Computed values

Within CHGNet 0.3.0 (machine-learned potential), Sr3MoO6 (P2_1/c, No. 14) (-1% biaxial strain in the (100) plane) is found to have an average volume per atom of 15.1 A^3/atom.
Within r2SCAN+rVV10, AlBN2 (C2/m, No. 12) is found to have an average volume per atom of 10.9 A^3/atom.
2H-MoTe2 (P6_3/mmc, No. 194) was studied in rVV10, where its average volume per atom equals 26.6 A^3/atom. When it is measured, the volume is 24.96 Å³/atom (diffraction).
ordered Hf0.75Ti0.25P (P3m1, No. 156) was studied in DFT (r2SCAN), where its average volume per atom equals 17.3 A^3/atom.
ThZrTiO6 (Cm) (+1.6% uniaxial strain along [100]) was studied in MACE-MPA-0 (machine-learned potential), where its average volume per atom equals 14.3 A^3/atom.
Within DFT (r2SCAN), YbBr2 (Pnnm, No. 58) (remark: doubtful: two programs disagree under PBEsol) is found to have an average volume per atom of 31.6 A^3/atom. When it is measured, the volume is 33.46 Å³/atom (diffraction).
LiHfIrSn (F-43m) was studied in PET-OMat-S (machine-learned potential), where its average volume per atom equals 16.8 A^3/atom.
Mn2FeSi (P4/mmm, No. 123) was studied in DFT (r2SCAN) (remark: doubtful: it relaxed to a cell whose proportions differ from the given one's by over 8%), where its average volume per atom equals 12.1 A^3/atom.
Within hybrid DFT (HSE06), CaMgPH (R-3m, No. 166) (-1% biaxial strain in the (0001) plane) is found to have an average volume per atom of 18.3 A^3/atom.
Cd3Be2Te5 (Imm2) was studied in DFT (PBEsol), where its average volume per atom equals 28.8 A^3/atom.
Cu9In2Ge (P4/mmm, No. 123) (+2% biaxial strain in the (110) plane) was studied in PET-OMAD-S (machine-learned potential), where its average volume per atom equals 13.4 A^3/atom.
Within PET-MAD-S 1.6 (machine-learned potential), TiAg3 (P4/nmm, No. 129) is found to have an average volume per atom of 17.3 A^3/atom.
Na2MnF6 (P-31m) (spins alternating (10-10) planes) was studied in r2SCANh, where its average volume per atom equals 12.2 A^3/atom.
Be3Zn3S4Te2 (P3m1) was studied in DFT (r2SCAN), where its average volume per atom equals 19.7 A^3/atom.
Within DFT (PBEsol), MnCoNi2 (Pmmm) (+0.75% biaxial strain in the (001) plane) is found to have an average volume per atom of 10.8 A^3/atom.
Within EAM (force field), Ti2CuAl2 (R3m, No. 160) (+1% uniaxial strain along [0001]) is found to have an average volume per atom of 16.5 A^3/atom.